First-principles data

Q: What does DFT (r2SCAN) give for sodium bismuth titanate (R3, rhombohedral) (+1.6% uniaxial strain along [0001], other dimensions held)?
A: The lowest optical phonon at the zone centre (negative if imaginary) is 90.06 cm⁻¹, the mean electronic relative permittivity is 5.795, the long-wavelength refractive index (mean over directions) is 2.407 and the birefringence (extraordinary less ordinary index) is -0.232.
As measured, NaBiTi2O6 (alloy, R3c) has a refractive index of 2.321 (film, transmission fringes).

Q: What does DFT (PBE) give for matlockite-type BaFI (-0.75% uniaxial strain along [110])?
A: The volume is 30.5 Å³/atom.
As measured, unstrained BaFI (P4/nmm) has a volume of 28.74 Å³/atom (diffraction).

Task: estimate the DFT (r2SCAN) result for Zn4ZrSb2As2 (P4/mmm, tetragonal) (+3% biaxial strain in the (001) plane).
Answer: density of states within about 0.2 eV of the Fermi level 0.247 states/eV per atom and mean in-plane stress, positive in tension 2.861 GPa

Q: What does TPSS give for Mg2AsBr (R-3m, rhombohedral) (+1% biaxial strain in the (10-10) plane)?
A: The calculated smallest direct gap is 0.905 eV.

Task: estimate the AM05 result for CoPd3SiGe3 (Pm, monoclinic).
Answer: energy of formation -0.45 eV/atom

Q: What does DFT (PBE) give for Mg4SnSiO8 (F-43m, cubic)?
A: The bulk modulus is 150 GPa.

Q: What does DFT-LDA give for Mn6SnGeC2 (P4/mmm, tetragonal) (-4.5% biaxial strain in the (001) plane)?
A: The density of states within about 0.2 eV of the Fermi level is 0.742 states/eV per atom, the spin polarisation near the Fermi level is -33.67 % and the largest spin moment on one atom is 0.878 μB.

Q: What does r2SCAN+rVV10 give for Ge2SbAuTe5 (P3m1, trigonal) (+2% biaxial strain in the (0001) plane, other dimensions held)?
A: The density of states within about 0.2 eV of the Fermi level is 0.596 states/eV per atom.

Q: What does DFT (PBEsol) give for RhPt (P4/mmm) (-1.6% biaxial strain in the (110) plane)?
A: The density of states within about 0.2 eV of the Fermi level is 1.670 states/eV per atom, the energy relative to the unstrained cell is 9.492 meV/atom and the mean in-plane stress, positive in tension is -7.046 GPa.

Q: What does PET-OMat-S (machine-learned potential) give for Al2Cu (P4/mmm, tetragonal)?
A: The volume is 16.3 Å³/atom.
In experiments on Al2Cu (I4/mcm), the volume is 14.96 Å³/atom (diffraction).

Task: estimate the MACE-MPA-0 (machine-learned potential) result for ZrNbO4 (P-4m2, tetragonal).
Answer: elastic constant C11 314.8 GPa, elastic constant C12 225.0 GPa, elastic constant C13 83.54 GPa, elastic constant C33 280.4 GPa and elastic constant C44 -36.18 GPa

Q: What does DFT (PBE) give for L12 LaPd3?
A: The bulk modulus is 109 GPa.